DFT results

Crystal & Symmetry & System & lab value & Functional & Result \\
\hline
ordered Mg0.4Zn0.6O & No. 160 & point defect N_O (site 4 of 5), 20% N-doped & - & PBE & a 3.244 Å; lattice parameter c 40.30 Å; doped-site bond distance d_avg, averaged over the 4 nearest neighbours 1.990 Å; change in average atomic volume -0.585 % \\
ScGe2SbTe5 & No. 156 & - & - & r2SCAN+rVV10 & a 4.199 Å; lattice parameter c 17.06 Å \\
SbTaS2Se2 & No. 187 & point defect I_S, 12.5% I-doped & - & PBE+D3(BJ) & a 3.504 Å; lattice parameter c 12.91 Å; doped-site bond distance d_avg, averaged over the 3 nearest neighbours 3.132 Å; change in average atomic volume 4.886 % \\
niobium monocarbide & No. 216 & - & - & PBE & a 4.837 Å \\
LiAgCl2 & No. 12 & point defect Na_Li, 1 in every 8 substituted & - & PBE & a 12.77 Å; cell parameter along the b axis 3.832 Å; lattice parameter c 6.748 Å; doped-site bond distance d_avg, averaged over the 6 nearest neighbours 2.802 Å; change in average atomic volume 1.837 % \\
tetragonal zirconium dioxide & - & - & a = 3.596, c = 5.177 Å (diffraction), density 6.16 g/cm³ (tetragonal) & PBE & a 3.621 Å; lattice parameter c 5.283 Å; crystallographic density Dx 5.906 g/cc; mean nearest-neighbor separation 2.078 Å; minimum interatomic distance 2.078 Å \\
ordered ScIn0.5Al0.5O3 & No. 146 & - & - & r2SCAN & a 5.236 Å; lattice parameter c 14.00 Å \\
ordered In0.5Ga0.5Se0.75Te0.25 & No. 156 & point defect Hg_In (site 1 of 2), 1 in every 8 substituted & - & PBE+D3(BJ) & a 3.989 Å; lattice parameter c 16.34 Å; doped-site bond distance d_avg, averaged over the 4 nearest neighbours 2.658 Å; change in average atomic volume -0.932 % \\